Pb11Bi in Pmm2 (-1.6% axial strain in the [001] direction) was studied in GGA-PBEsol, where its average volume per atom equals 29.6 Å3/atom.
CoNiSi4 in P4/mmm (+1.5% uniaxial strain along [001]) was studied in GFN1-xTB (tight binding), where its average volume per atom equals 14.2 Å3/atom.
Within PBE+U, NaAg4CrO4 in Pmmn is found to have an average volume per atom of 15.1 Å3/atom.
Within PET-MAD-S 1.6 (machine-learned potential), GeAs2S2Te2 in Imm2 (pressure: 4 GPa) is found to have an average volume per atom of 23.3 Å3/atom.
Within GGA-PBE, BaSrF2Cl2 in Imma is found to have an average volume per atom of 22.3 Å3/atom.
Within MACE-MPA-0 (machine-learned potential), SrPb3 in Pm-3m is found to have an average volume per atom of 32.1 Å3/atom. Experimentally, SrPb3 (P4/mmm) has a volume of 30.84 Å³/atom (diffraction).
Within rev-vdW-DF2, W2SnMoSe4Te4 in Cm ((100) biaxial strain, ε = -1%) is found to have an average volume per atom of 24.4 Å3/atom.
hexagonal diamond Si in P63/mmc (+1% biaxial strain in the (10-10) plane) was studied in GGA-PBEsol, where its average volume per atom equals 20.4 Å3/atom. In experiments on unstrained Si (Fd-3m), the volume is 20.02 Å³/atom (298 K, diffraction).